compound & symmetry & case & method & remark & result & experimental value \\
\hline
tungsten molybdenum telluride WMoTe4 & No. 59 & 2D sheet, thickness of 4 layers & r2SCAN+rVV10 & - & computed smallest direct gap 1.003 eV & - \\
Al3InN3As & No. 156 & neutral vacancy on the As sublattice, (0001) biaxial strain ε = +3% (indexed on the ordered crystal's axes), 32 atoms per cell & GGA-PBEsol & - & mean outward shift of the defect site's first shell of neighbours -0.074 Å; largest shift of a host atom 0.477 Å & - \\
PdSe2 & Pa-3 & - & rev-vdW-DF2 & - & density of states within about 0.4 eV of the Fermi level 0.563 states/eV per atom & - \\
NbTaAsP (100) surface & No. 44 & thickness t = 10.1 Å & PW91 & - & work function 4.65 eV & - \\
hafnium titanium sulfide HfTiS4 & No. 65 & substitutional Zr on the Hf site, 1 of 4 replaced & WC & - & computed gap between filled and empty levels 0.000 eV & - \\
C49 HfSi2 & - & neutral vacancy on the Hf sublattice, 30-atom supercell & GGA-PBEsol & - & density of states within about 0.4 eV of the Fermi level 0.225 states/eV per atom & - \\
InGa2Sn3 & I-4m2 & - & GGA-PBE & - & computed band gap 0.00 eV & - \\
BeCl2 & C2/c & Br substituting for Cl, 1 in 20 & HSE06@PBE & - & computed widest gap near the Fermi level 7.493 eV; computed gap between filled and empty levels 7.493 eV & - \\
3C-SiC & F-43m & (110) surface, 14.0 Å film, hydrogen-capped & r²SCAN & - & electron affinity 3.22 eV & - \\
Mo3CrN4 & P-3m1 & (10-10) surface, 12.2 Å film & SevenNet-l3i5 (machine-learned potential) & - & surface energy 1.82 J/m² & - \\
hafnium zirconium oxide HfZrO4 & No. 88 & (110) face, thickness t = 3.6 Å & MACE-MPA-0 (machine-learned potential) & - & surface energy 0.83 J/m² & - \\
TiHfPbSrO6 & No. 82 & - & LDA+U & doubtful & hole mass (harmonic mean over directions) 1.148 m_e & - \\
zirconium titanium telluride ZrTiTe4 & No. 10 & 2D sheet, 1L & LDA & - & cleavage energy 0.32 J/m² & - \\
AlZr intermetallic & No. 187 & (11-20) face, thickness t = 10.8 Å & vdW-DF & - & work function 2.85 eV & - \\
hafnium zirconium nitride HfZrN2 & No. 187 & substitutional O on the N site, 1 of 18 replaced & GGA-PBE & - & density of states within about 0.4 eV of the Fermi level 0.266 states/eV per atom & - \\
cadmium chloride CdCl2 & - & substitutional Sb on the Cd site in a sheet, Sb doping level: 25% & r²SCAN & - & computed widest gap near the Fermi level 1.675 eV; computed gap between filled and empty levels 1.239 eV & - \\
InSb & - & (110) film, about 12 Å thick, with N for the outermost Sb & GGA-PBEsol & - & work function 3.97 eV & - \\
indium gallium aluminum phosphide In4GaAlP6 & No. 8 & - & PET-OMAD-S (machine-learned potential) & - & shear modulus (Hill average) 34.18 GPa; Young's modulus (Hill average) 88.21 GPa; highest zone-centre vibration of the computed cell 399.9 cm⁻¹; Poisson's ratio (Hill average) 0.290; Vickers hardness (empirical estimate) 5.162 GPa; longitudinal speed of sound in a polycrystal 5.156 km/s & - \\
SnGeO4 (100) surface & No. 113 & thickness t = 6.9 Å & GGA-PBEsol & - & computed smallest direct gap 1.839 eV & - \\
W3SiGe5 & Fmm2 & (010) surface, 21.2 Å film & BLYP & - & density of states within about 0.2 eV of the Fermi level 0.504 states/eV per atom & - \\
Al3N2As & - & film, in (100) orientation,, around 10 Å in thickness, indices relative to the ordered structure's axes, outermost As exchanged for P & GGA-PBE & - & electron affinity 3.84 eV & - \\
cadmium zinc oxide CdZn5O6 & No. 156 & neutral vacancy on the Zn sublattice (site 2 of 5), relative to the pure elements, supercell of 36 atoms & MACE-MPA-0 (machine-learned potential) & - & formation energy 4.48 eV & - \\
Pd & Fm-3m & (110) surface, 9.8 Å film & CHGNet 0.3.0 (machine-learned potential) & - & surface energy 1.21 J/m² & Pd (fcc, Fm-3m): mean surface energy 2.1 J/m² \\
matlockite (PbFCl) & P4/nmm & (100) surface, 10.2 Å film & HSE & - & computed smallest direct gap 4.704 eV & bulk PbFCl (P4/nmm): optical gap 4.59 eV (single crystal, transmission edge) \\